[HSE03] Li2MgMn3O8 (space group No. 166): calculated band gap = 3.3 eV
[r2SCAN+D3(BJ)] stannic oxide (space group No. 186), 2D sheet, 5-layer slab: average nearest-neighbor distance ⟨dNN⟩ = 2.095 Å, thickness between the outermost atoms = 19.60 Å, mean layer spacing = 4.405 Å
[GGA-PBEsol] Al3AsSb2 (space group P3m1): volume = 27 Å³ per atom
[PBE+D3] bismuth oxysulphide (space group No. 139), (100)-oriented surface, 7.6 Å thick film: γ_surf = 0.7 J m⁻²
[GGA-PBE] TaSnS2 (space group P63/mmc), neutral O interstitial, 32-atom cell, from the pure elements (remark: doubtful: it includes the strain energy of another functional's geometry): formation energy = -1.3 eV
[HSE06@PBE] zinc-blende cadmium(II) telluride (space group No. 216): calculated minimum vertical band gap = 1.497 eV; vs measured: band gap 1.5 eV (sphalerite, at Γ)
[optB86b-vdW] ordered ZrSnS1.5Se2.5 (space group No. 1), neutral antisite sulfur on the selenium sublattice (site 1 of 5), 24-site supercell, all Δμ = 0 relative to the elemental phases (remark: doubtful: it includes the strain energy of another functional's geometry): formation energy = -0.3 eV
[GGA-PBEsol] Ge3C (space group P3m1), neutral Ge vacancy (site 2 of 6), 32-atom cell: D(E) averaged from about 0.4 eV below to about 0.4 eV above EF = 0.192 states/eV per atom
[GGA-PBEsol] ordered Mg0.75Zn0.25O (space group No. 25), lithium-for-zinc substitution, biaxial strain: +0.75%, strain plane: (010) ({0001} in the hexagonal basis), doping level: 1 in 4: calculated maximum bandgap in the neighbourhood of the Fermi energy = 2.332 eV, calculated E_gap (HOMO-LUMO) = 0.000 eV
[HSE06@PBE] AlGa2N3 (space group Imm2), (100) surface, 6.3 Å film: VBM depth below vacuum = 6.6 eV
[GGA-PBE] Si2TiW (space group No. 187), molybdenum-for-tungsten substitution, 1/9 substitution: D(E) averaged from about 0.4 eV below to about 0.4 eV above EF = 0.516 states/eV per atom
[GGA-PBE] tungsten monophosphide (space group No. 187), (11-20)-oriented surface, 8.0 Å thick film: work function Φ = 4.5 eV
[optB88-vdW] ordered Mo0.5W0.5S0.5Se1.5 (space group No. 156), neutral tungsten monovacancy, 24-site supercell, all Δμ = 0 relative to the elemental phases (remark: doubtful: it includes the strain energy of another functional's geometry): formation energy = 4.1 eV
[HSE] Mo2S3Se (space group Pmm2), Sb substituting for Se, 1 in 4 (remark: doubtful): total spin magnetic moment of the cell = 0.499 μB, highest spin moment of any atom = 0.104 μB
[PET-OMat-S (machine-learned potential)] InN4Sc2Y (space group No. 119), carbon-for-nitrogen substitution (next to 1 In, 3 Sc and 2 Y), 1/16 substitution: substitution energy = 3.5 eV
[DFT-LDA] In2GaAs2Sb (space group P3m1): D(E) averaged from about 0.2 eV below to about 0.2 eV above EF = 0.077 states/eV per atom
[GGA-PBEsol] FeMn (space group No. 221), (110)-oriented surface, 3.9 Å thick film (remark: doubtful): work function Φ = 4.7 eV
[DFT-LDA] niobium(IV) selenide (space group No. 194), 2D sheet, 1-layer: work function Φ = 5.8 eV; vs measured: NbSe2 (P63/mmc): work function 5.9 eV
[rSCAN] ordered W0.5Mo0.5S0.5Te1.5 (space group No. 156), neutral tungsten self-interstitial, 24-site supercell, all Δμ = 0 relative to the elemental phases (remark: doubtful: it includes the strain energy of another functional's geometry): formation energy = 4.5 eV
[GGA-PBE] ordered InAs0.125P0.125Sb0.75 (space group No. 44): ΔEf = -0.1 eV atom⁻¹
[MACE-MPA-0 (machine-learned potential)] ordered GaP0.2As0.8 (space group No. 160): elastic stiffness c44 = 32.21 GPa, Poisson's ratio (Voigt–Reuss–Hill average) = 0.275, Vickers hardness (empirical model) = 5.504 GPa, longitudinal acoustic velocity (polycrystalline average) = 4.900 km s⁻¹, polycrystalline transverse sound velocity = 2.729 km s⁻¹, ΘD (elastic) = 317.9 K
[GLLB-SC] 1T-PtS2 (space group P-3m1): calculated minimum vertical band gap = 0.847 eV
[DFT-LDA] CuLiPd2 (space group No. 225), (110)-oriented surface, 6.4 Å thick film (remark: doubtful): D(E) averaged from about 0.2 eV below to about 0.2 eV above EF = 0.559 states/eV per atom
[GGA-PBE] zinc-blende boron antimonide, (110)-oriented surface, 5.6 Å thick film: work function Φ = 5.1 eV
[HSE06@PBE] Ag2GeS3 (space group Cmc21), (100) surface, 17.5 Å film: VBM depth below vacuum = 6.3 eV
[optB88-vdW] Nb6Si2CN3 (space group Amm2) (remark: doubtful: it includes the strain energy of another functional's geometry): ΔEf = -0.5 eV atom⁻¹
[MACE-MPA-0+D3(BJ) (machine-learned potential)] Ga3SeTe2 (space group No. 8): polycrystalline shear modulus in the Voigt-Reuss-Hill approximation = 16.08 GPa, Young's modulus (Voigt–Reuss–Hill average) = 40.37 GPa, Poisson's ratio (Voigt–Reuss–Hill average) = 0.255
[HSE] Mg2O3Zn (space group No. 71), (010)-oriented surface, 4.3 Å thick film: electron affinity = 2.2 eV
[GGA-PBE] MoRu (space group No. 187), copper-for-ruthenium substitution, 1/18 substitution: substitution energy = 0.5 eV
[SevenNet-l3i5 (machine-learned potential)] C38-type manganese aluminum germanide: volume = 15 Å³ per atom; vs measured: volume 15.15 Å³/atom (diffraction)
[GGA-PBE] MoPt (space group No. 51), (001)-oriented surface, 4.9 Å thick film: D(E) averaged from about 0.2 eV below to about 0.2 eV above EF = 0.901 states/eV per atom
[GGA-PBE] AgNa3O (space group No. 166), mercury-for-silver substitution, 1/7 substitution (remark: doubtful: it includes the strain energy of another functional's geometry): substitution energy = -0.6 eV